Calculated properties

CuPt-ordered GaP0.5As0.5, (11-20)-oriented surface, 5.8 Å thick film / PBE / ionization potential 5.19 eV
TiO2(B) [C2/m] / rigid-ion Morse (force field) (remark: doubtful: it relaxed to a cell whose proportions differ from the given one's by over 8%) / atomic volume 12.3 Å³/atom [lab value: TiO2 (P42/mnm): volume = 10.39 Å³/atom (300 K, diffraction)]
Mg4AsCl5 [P31m], Te substituting for Cl (site 2 of 2), 1 in 15 / PBE+D3(BJ) (remark: doubtful: it includes the strain energy of another functional's geometry) / substitution energy E_sub 3.29 eV
TiAl2GaO6 [R3] / r²SCAN / average DOS within approximately ±0.4 eV of the Fermi level 0.272 states/eV per atom / spin polarization around the Fermi energy 99.98 % / maximum site-projected spin moment 0.900 μB
3C-SiC [F-43m], (110)-oriented surface, film thickness: 15.4 Å, termination: H / HSE06 / computed energy band gap 2.60 eV [lab value: bulk SiC (3C, F-43m): band gap = 2.42 eV (indirect, cryogenic temperature)]
Co3PtGeSi3 [R3], neutral Co on the Pt site, 32-atom cell, chemical potentials of the pure elements / PET-OMat-S (machine-learned potential) / defect formation energy -0.49 eV
RbLaS2 [R-3m], neutral S vacancy defect, -2% biaxial strain in the (0001) plane, 28-atom supercell / PBE (remark: doubtful: the moment doesn't fit the electron count, so bands are partly filled on this k-mesh) / M_tot per cell 0.748 μB / maximum site-projected spin moment 0.042 μB
ZnSe [Imm2], Cl substituting for Se, under -0.75% of biaxial strain in the (110) plane, 1 in 16 / PBEsol+D3(BJ) (remark: doubtful: it includes the strain energy of another functional's geometry) / substitution energy E_sub 1.24 eV